ZrS (space group P4/nmm) by LAK -> theoretical band gap 0.00 eV [experiment: ZrS (NaCl type, Fm-3m): band gap = 0 eV (a metal, no gap)]
InAlSb2 (space group P3m1) by PET-OMat-S (machine-learned potential) -> average volume per atom 33.3 Å³ per atom
TiGeSi (space group F222) by HSE06 -> average DOS within approximately ±0.2 eV of the Fermi level 0.280 states/eV per atom
B3N2As (space group P3m1), in the unit cell of B3N2P by BEEF-vdW -> average DOS within approximately ±0.2 eV of the Fermi level 0.086 states/eV per atom
BaWO3 (space group Pm-3m) by PBEsol -> average volume per atom 13.0 Å³ per atom
CaLaIr (space group I4mm) by MACE-MPA-0 (machine-learned potential) -> ΔH_f -0.42 eV atom⁻¹
MgIn2SeS2Te (space group P1) by TASK -> electron band mass 0.33 m_0
HgZn4TeS4 (space group P1) by PBEsol -> average volume per atom 21.8 Å³ per atom
bcc Na, -1.5% biaxial strain parallel to (111) by HSE06 -> theoretical band gap 0.00 eV [experiment: unstrained Na (bcc, Im-3m): band gap = 0 eV (a metal, no gap)]
NaLuSb2O6 (space group R3), in the unit cell of NaLuBi2O6 by HSE06 -> theoretical E_g^dir 2.694 eV
Sb3GaN4 (space group P3m1) by MACE-MPA-0 (machine-learned potential) -> lowest zone-center optical phonon frequency (negative if imaginary) 35.37 1/cm
TiCu3 (space group P4/mmm) by r2SCAN -> density 7.753 g cm⁻³, average nearest-neighbor distance 2.545 Å, unit-cell edge length a 2.688 Å, cell length c 7.071 Å, average nearest-neighbor distance at the 12-coordinate Ti site 2.695 Å
Na2InI3 (space group Immm) by PBEsol (remark: doubtful: it relaxed to a cell whose proportions differ from the given one's by over 8%) -> ε_s 12.5
Cu2HgIn2Se4S (space group Cm) by r2SCAN -> highest Γ-point phonon frequency of the simulation cell 287.8 1/cm, Cu2HgIn2S5–Cu2HgIn2Se5 mixing energy (Cm endmembers as reference) -0.143 meV/atom
Cd3SSeTe (space group Cm) by Stillinger-Weber (force field) -> Hill-averaged shear modulus G_H 28.68 GPa, VRH-averaged elastic modulus E 72.50 GPa, ν_H 0.264, aggregate compressional wave velocity V_P 4.006 km s⁻¹, transverse wave speed c_T in a polycrystalline solid 2.269 km s⁻¹, θ_D^el 245.6 K
HfZr5Ga3N3 (space group Cm) by HSE06 -> ΔH_f -1.22 eV atom⁻¹
NaBO2 (space group I-42d), in the unit cell of AgBO2 by HSE06+BSE -> binding energy of the lowest zero-momentum exciton 1.034 eV, refractive index at 589 nm including excitonic effects 1.701 [experiment: unstrained NaBO2 (R-3c): refractive index = 1.461 (at 589 nm, least principal value)]
SrTe (space group P63/mmc) by evGW0@r2SCAN -> theoretical band gap 3.28 eV [experiment: SrTe (Fm-3m): smallest direct gap = 3.6 eV (optical spectroscopy)]
YAl3C3 (space group P63/mmc), on the lattice of ScAl3C3 by PBEsol+SOC -> average DOS within approximately ±0.4 eV of the Fermi level 0.059 states/eV per atom
BaY2O3 (space group C2/m) by HISS -> average DOS within approximately ±0.4 eV of the Fermi level 0.298 states/eV per atom
RuPt3 (space group Pm-3m) by r2SCAN -> intrinsic resistivity at 300 K 10.7 μΩ·cm
CdSe (space group Fm-3m), +2.4% biaxial strain in the (110) plane by PBEsol -> average DOS within approximately ±0.2 eV of the Fermi level 0.257 states/eV per atom, mean Fermi velocity ⟨v_F⟩ 4.250 10⁵ m/s, strain energy E_s 8.027 meV/atom, average in-plane stress (tensile positive) 2.450 GPa
Ga4C3 (space group R-3m), under biaxial strain of +1.6% in the (0001) plane, other dimensions fixed by HSE06 -> average nearest-neighbor distance 2.025 Å, shortest center-to-vertex distance in the Ga coordination polyhedron 1.986 Å, longest center-to-vertex distance in the Ga coordination polyhedron 2.226 Å
In6NP2As3 (space group P3m1) by N12 -> ΔH_f 0.00 eV atom⁻¹
TiAgF6 (space group P-1), +0.5% biaxial strain parallel to (001) by HISS -> average volume per atom 16.1 Å³ per atom [experiment: unstrained TiAgF6 (P-1): volume = 14.10 Å³/atom (diffraction)]
CoCu5 (space group Cmmm) by AM05 -> average DOS within approximately ±0.2 eV of the Fermi level 0.882 states/eV per atom, spin polarization near E_F -65.72 %, largest on-site spin moment 1.298 μB
FeB-type LaCu by PBEsol -> density 7.158 g cm⁻³, average nearest-neighbor distance 2.750 Å, unit-cell edge length a 7.442 Å, b lattice parameter 4.512 Å, cell length c 5.595 Å, average nearest-neighbor distance at the 2-coordinate Cu site 2.592 Å
L12 HfPt3 (space group Pm-3m) by PBEsol -> average DOS within approximately ±0.4 eV of the Fermi level 0.120 states/eV per atom, highest Γ-point phonon frequency of the simulation cell 192.2 1/cm
Co2AgGa2 (space group P-3m1) by r2SCAN -> ΔH_f 0.17 eV atom⁻¹
CdI2-type SiS2 by PET-OMAD-S+D3(BJ) (machine-learned potential) -> average lattice thermal conductivity at 300 K 31.52 W/m-K, 300 K lattice thermal conductivity (LTC) transverse to the c axis 45.12 W/m-K, c-axis component of the lattice thermal conductivity tensor at 300 K 4.321 W/m-K, mean phonon thermal conductivity κ_ph at 300 K, excluding phonon-isotope scattering 32.11 W/m-K
ScInOSe2 (space group P4/nmm) by r2SCAN+D3(BJ)-ATM -> average DOS within approximately ±0.2 eV of the Fermi level 0.277 states/eV per atom
MoW2N6 (space group C222) by HSE03+SOC -> theoretical band gap 1.18 eV